rhombohedral elemental antimony by WC -> mean atomic volume 30.6 Å^3/atom; vs measured: volume 29.96 Å³/atom (4 K, diffraction)
hcp metallic silver in #194 by r2SCAN -> mean atomic volume 17.3 Å^3/atom; vs measured: volume 17.81 Å³/atom (diffraction)
Pb2SSe in #38 by rVV10 -> mean atomic volume 28.4 Å^3/atom
cubic barium zirconium oxide in #221, at a pressure of 9 GPa by PBEsol -> mean atomic volume 14.2 Å^3/atom; vs measured: BaZrO3 (Pm-3m) at ambient pressure: volume 14.73 Å³/atom (diffraction)
Ni2CuSn in #40, under biaxial strain of +2.4% in the (001) plane by PBEsol -> mean atomic volume 13.2 Å^3/atom; vs measured: unstrained Ni2CuSn (Fm-3m): volume 13.05 Å³/atom (diffraction)
Zr2Ti3N5 in C2/m, +1% uniaxial strain along [001] by r2SCAN -> mean atomic volume 10.7 Å^3/atom
GeSi3O8 in P321 by SevenNet-0+D3(BJ) (machine-learned potential) -> mean atomic volume 16.2 Å^3/atom
ScLuF6 in P2/m by PBE -> mean atomic volume 13.4 Å^3/atom
Cd4SbB3O10 in #8, under biaxial strain of -1% in the (010) plane by MACE-MPA-0 (machine-learned potential) -> mean atomic volume 12.6 Å^3/atom
HfSn3Se8 in #164 by PBE+D3(BJ) -> mean atomic volume 25.4 Å^3/atom
Ca2ZrTiO6 in #225 by vdW-DF -> mean atomic volume 13.2 Å^3/atom
Mo4SSe7 in Cm, at 3 GPa by PET-OMAD-S+D3(BJ) (machine-learned potential) -> mean atomic volume 17.7 Å^3/atom
CSi2 in Imma by LDA -> mean atomic volume 11.9 Å^3/atom
RbMgHBr2 in #47 by PBEsol -> mean atomic volume 23.9 Å^3/atom
Ni3Cu3Sb2 in #25 by PET-OMat-S (machine-learned potential) -> mean atomic volume 13.7 Å^3/atom
Ca2LaCP in #99 by PBEsol+D3(BJ) -> mean atomic volume 23.4 Å^3/atom
shandite-type Pd3Pb2S2 by PBE -> mean atomic volume 21.7 Å^3/atom
GaAl6P7 in Cm, -1% biaxial strain in the (010) plane by MACE-MPA-0+D3(BJ) (machine-learned potential) -> mean atomic volume 19.9 Å^3/atom
In3GaSe2S2 in #156, under biaxial strain of +1.5% in the (0001) plane by PET-MAD-S 1.6+D3(BJ) (machine-learned potential) -> mean atomic volume 27.1 Å^3/atom
SiGe9 in #44, under biaxial strain of -1% in the (100) plane by Tersoff (force field) -> mean atomic volume 22.0 Å^3/atom
AlNi in #166 by PBE -> mean atomic volume 12.6 Å^3/atom; vs measured: AlNi (Pm-3m): volume 11.96 Å³/atom (diffraction)
ErS (erbium monosulfide) in #216 by PBE -> mean atomic volume 30.1 Å^3/atom; vs measured: ErS (Fm-3m): volume 20.15 Å³/atom (diffraction)
Ni6SbS2 in #107 by LDA -> mean atomic volume 12.5 Å^3/atom
MnZn3 in P4/mmm, +1.5% biaxial strain in the (100) plane by PBE -> mean atomic volume 14.0 Å^3/atom; vs measured: unstrained MnZn3 (Pm-3m): volume 14.38 Å³/atom (diffraction)